First-principles data

HfLuBa₂HO₅ (P4/mmm)
functional: DFT-r2SCAN
calculated minimum direct band gap: 4.03 eV

KMnO(PO4) (Pna21)
functional: r2SCAN+U
crystallographic density Dx: 3.39 g/cm³
energy above the lowest-energy combination of other phases: -22 meV/atom

Cd(OH)Cl (P-3m1)
functional: r2SCAN+rVV10
average volume per atom: 15.1 A^3/atom
experiment: Cd(OH)Cl (P63mc): volume 14.87 Å³/atom (diffraction)

intermetallic LiMg₂Pd (Fm3̄m), (1 1 0) surface
functional: DFT-r2SCAN
work function: 3.85 eV